Computed values

PBEsol predicts that GaIn3BAs5 (Cm, #8) has a cell volume per atom of 23.6 Å3/atom.
HSE06 gives CrPt2Ni (P4/mmm) a cell volume per atom of 14.0 Å3/atom.
MACE-MPA-0 (machine-learned potential) gives BiPO4 (Cmcm, #63) a cell volume per atom of 13.8 Å3/atom. When BiPO4 (P21/m) is measured, the volume is 13.44 Å³/atom (diffraction).
SCAN predicts that Ti2CSi MAX phase ((0001) plane strained biaxially by +1%) has a cell volume per atom of 13.0 Å3/atom.
EAM (force field) gives CoAuCu (P3m1) a cell volume per atom of 13.6 Å3/atom.
PET-MAD-S 1.6 (machine-learned potential) gives ordered Cs0.5Rb0.5LiSe (P4mm, #99) a cell volume per atom of 27.9 Å3/atom.
LAK gives Ba3SrO3 (R3m) a cell volume per atom of 31.3 Å3/atom.
PET-MAD-S 1.6 (machine-learned potential) predicts that Hf3Mo2Pd (P4/mmm, #123) has a cell volume per atom of 18.1 Å3/atom.
PET-OMAD-S (machine-learned potential) predicts that SrPt3Ga2 (P6/mmm) has a cell volume per atom of 18.0 Å3/atom.
r2SCAN gives GeO2 (Ama2) a cell volume per atom of 16.3 Å3/atom. In experiments on GeO2 (P42/mnm), the volume is 9.21 Å³/atom (diffraction).
PET-OMAD-S (machine-learned potential) predicts that B3 BeSe has a cell volume per atom of 16.9 Å3/atom.
SevenNet-l3i5 (machine-learned potential) gives ordered Cd0.5Zn0.5In2O4 (R3m, #160) a cell volume per atom of 13.8 Å3/atom.